Calculated properties

orthorhombic GdScO₃ (Pnma, #62) / Boltzmann equation in r2SCAN (remark: without scattering by spins) / ratio of the best direction's lattice thermal conductivity to the worst's at 300 K by the Boltzmann equation in r2SCAN 1.17 / lattice thermal conductivity in its worst direction at 300 K by the Boltzmann equation in r2SCAN 3.78 W/(m K) / mean lattice thermal conductivity at 300 K by the Boltzmann equation in r2SCAN 4.11 W/(m K) [experiment: thermal conductivity = 3.5 W/(m K) (350 K, 3-omega)]
corundum-type Tl₂O₃ / Boltzmann equation in r2SCAN (remark: without scattering by electrons) / ratio of the best direction's lattice thermal conductivity to the worst's at 300 K by the Boltzmann equation in r2SCAN 1.16 / lattice thermal conductivity in its worst direction at 300 K by the Boltzmann equation in r2SCAN 6.08 W/(m K) / mean lattice thermal conductivity in r2SCAN at 300 K 6.71 W/(m K)